Simulation summary

With a Pourbaix diagram (r2SCAN+rVV10, with tabulated energies of ions and oxides), we obtain for delafossite CuGaO$_2$ a highest atomic fraction in aqueous or gaseous species (excluding O and H atoms) at pH 7 over the potential range −0.7 to 0.7 V of 0.0 %, a volume of O-bearing solid corrosion products normalised to the parent volume where the parent is least stable in the −0.7 to 0.7 V window at pH 7 of 0.0 and a worst-case Pourbaix instability (pH = 7, E = −0.7 to 0.7 V) of 0.48 eV/atom.
With a Pourbaix diagram (r2SCAN+rVV10, with tabulated energies of ions and oxides), we obtain for rhombohedral YCuOSe (space group R-3m) a highest atomic fraction in aqueous or gaseous species (excluding O and H atoms) at pH 7 over the potential range −0.7 to 0.7 V of 67 %, a volume of O-bearing solid corrosion products normalised to the parent volume where the parent is least stable in the −0.7 to 0.7 V window at pH 7 of 0.3 and a worst-case Pourbaix instability (pH = 7, E = −0.7 to 0.7 V) of 0.39 eV/atom.
With a Pourbaix diagram (r2SCAN+rVV10, with tabulated energies of ions and oxides), we obtain for rhombohedral LaBiOSe$_2$ (space group R-3m) a highest atomic fraction in aqueous or gaseous species (excluding O and H atoms) at pH 7 over the potential range −0.7 to 0.7 V of 75 %, a volume of O-bearing solid corrosion products normalised to the parent volume where the parent is least stable in the −0.7 to 0.7 V window at pH 7 of 0.0 and a worst-case Pourbaix instability (pH = 7, E = −0.7 to 0.7 V) of 0.55 eV/atom.
Calculations on tetragonal LuCuOSe (space group P4/nmm) with a Pourbaix diagram (r2SCAN+rVV10, with tabulated energies of ions and oxides) yield a highest atomic fraction in aqueous or gaseous species (excluding O and H atoms) at pH 7 over the potential range −0.7 to 0.7 V of 67 %, a volume of O-bearing solid corrosion products normalised to the parent volume where the parent is least stable in the −0.7 to 0.7 V window at pH 7 of 0.3 and a worst-case Pourbaix instability (pH = 7, E = −0.7 to 0.7 V) of 0.41 eV/atom.
Calculations on RbTbZnTe3 (space group Cmcm) with a Pourbaix diagram (r2SCAN, with tabulated energies of ions and oxides) yield a highest atomic fraction in aqueous or gaseous species (excluding O and H atoms) at pH 7 over the potential range −0.7 to 0.7 V of 67 %, a volume of O-bearing solid corrosion products normalised to the parent volume where the parent is least stable in the −0.7 to 0.7 V window at pH 7 of 0.6 and a worst-case Pourbaix instability (pH = 7, E = −0.7 to 0.7 V) of 1.53 eV/atom.
With a Pourbaix diagram (r2SCAN, with tabulated energies of ions and oxides), we obtain for orthorhombic CsPrHgSe$_3$ (space group Cmcm) a highest atomic fraction in aqueous or gaseous species (excluding O and H atoms) at pH 7 over the potential range −0.7 to 0.7 V of 83 %, a volume of O-bearing solid corrosion products normalised to the parent volume where the parent is least stable in the −0.7 to 0.7 V window at pH 7 of 0.0 and a worst-case Pourbaix instability (pH = 7, E = −0.7 to 0.7 V) of 0.77 eV/atom.